Calculated properties

Q: What does rigid-ion Morse (force field) give for TiZr$_{2}$Si$_{3}$O$_{12}$ (P2)?
A: The incompressibility is 41 GPa.

Q: What does PET-OMat-S (machine-learned potential) give for Ge$_{7}$C (P$\bar{4}$3m)?
A: The incompressibility is 70 GPa.

Experimentally, TiCo (Pm-3m) has a bulk modulus of 154 GPa.
Q: What does PET-OMat-S (machine-learned potential) give for TiCo (Pm$\bar{3}$m)?
A: The incompressibility is 146 GPa.

Q: What does PBE give for GeAs$_{3}$ (Im$\bar{3}$m)?
A: The incompressibility is 75 GPa.

Q: What does SevenNet-l3i5 (machine-learned potential) give for NiPtGeSi (P2$_{1}$/m)?
A: The incompressibility is 144 GPa.

Q: What does PET-MAD-S 1.6 (machine-learned potential) give for Al$_{4}$GaInN$_{6}$ (Cm)?
A: The incompressibility is 190 GPa.

Q: What does LDA give for ordered Cs$_{0.25}$Rb$_{0.75}$Au (Im$\bar{3}$m)?
A: The incompressibility is 22 GPa.

Task: estimate the GFN1-xTB (tight binding) result for Sn3Ge3Si2 (Fmm2).
Answer: incompressibility 69 GPa

Q: What does SevenNet-0 (machine-learned potential) give for Nb$_{3}$Sb (Pm$\bar{3}$n)?
A: The incompressibility is 184 GPa.

Task: estimate the PET-OMat-S (machine-learned potential) result for TiWAl (Fmm2).
Answer: incompressibility 156 GPa

Experiment gives GaAs (zincblende, F-43m) a bulk modulus of 75.4 GPa.
Q: What does PET-MAD-S 1.6 (machine-learned potential) give for rock-salt gallium arsenide (Fm$\bar{3}$m)?
A: The incompressibility is 82 GPa.

Task: estimate the PET-OMAD-S (machine-learned potential) result for Ga$_{2}$ZrScGe$_{2}$ (Amm2).
Answer: incompressibility 94 GPa